Computed values

Mo2Fe (No. 164), ordered, space group P-3m1, 67% unlike pairs by vdW-DF-cx => volume per atom 14.0 Å3/atom
RhLi8O6 (No. 185) by DFT-PBE => volume per atom 9.8 Å3/atom
Sn2CuAu (No. 12), under uniaxial strain of -3% in the [001] direction by PET-OMAD-S (machine-learned potential) => volume per atom 20.2 Å3/atom
AuPt (No. 123) by PET-OMAD-S (machine-learned potential) => volume per atom 15.9 Å3/atom
SnWS2Se2 (P3m1) by r2SCAN+D3(BJ) => volume per atom 21.4 Å3/atom
TaGe (No. 216) by PBEsol+SOC => volume per atom 24.3 Å3/atom
NbTaSi2 (Pmm2), -2% uniaxial strain along [001] by DFT-PBEsol => volume per atom 15.5 Å3/atom
Zn2Sc (No. 191), pressurized to 3 GPa by DFT-PBEsol => volume per atom 16.1 Å3/atom
Al3In3AsSb5 (No. 25), biaxial ε∥ = +2%, (001) plane by DFT-r2SCAN => volume per atom 31.6 Å3/atom
NbTaLi2O6 (No. 148), under uniaxial strain of +1% in the [1-100] direction by SevenNet-0 (machine-learned potential) => volume per atom 11.1 Å3/atom
Ge3Si3N8 (R-3m), +0.5% biaxial strain in the (0001) plane by DFT-PBE => volume per atom 9.4 Å3/atom
PbSnCdSe3 (I4mm), at 2 GPa by DFT-PBEsol => volume per atom 25.1 Å3/atom
NaCsF2 (No. 123) by PET-OMat-S (machine-learned potential) => volume per atom 22.9 Å3/atom
Ni2Pd2GeSi3 (No. 6), biaxial ε∥ = -1.2%, (010) plane by DFT-PBE => volume per atom 14.0 Å3/atom
CoCu (P-6m2), +0.8% biaxial strain in the (10-10) plane by MEAM (force field) => volume per atom 11.7 Å3/atom
Hf6CN5 (P-3m1), +0.5% uniaxial strain along [1-100] by DFT-PBEsol => volume per atom 11.5 Å3/atom
Nb3Hf (No. 123) by DFT-PBE => volume per atom 19.2 Å3/atom
anti-CdI2-type dititanium oxide by DFT-PBE => volume per atom 12.3 Å3/atom
SnSi2C3 (No. 156), biaxial ε∥ = -3%, (0001) plane by RPBE+D3 => volume per atom 12.1 Å3/atom
NbTaNa2O6 (No. 148), under uniaxial strain of -2% in the [0001] direction by DFT (LDA) => volume per atom 11.4 Å3/atom
Zn3Gd (No. 47) by DFT-PBE (remark: not the ground state) => volume per atom 20.1 Å3/atom
WO3 (P4/nmm), -3% biaxial strain in the (001) plane by DFT-r2SCAN => volume per atom 13.7 Å3/atom; vs observed: unstrained WO3 (P4/nmm): volume 13.83 Å³/atom (diffraction)
LiI (lithium iodide) (No. 186) by vdW-DF-cx => volume per atom 33.7 Å3/atom; vs observed: LiI (Fm-3m): volume 27.00 Å³/atom (diffraction)
fcc aluminum by DFT (LDA) => volume per atom 15.9 Å3/atom; vs observed: volume 16.41 Å³/atom (diffraction)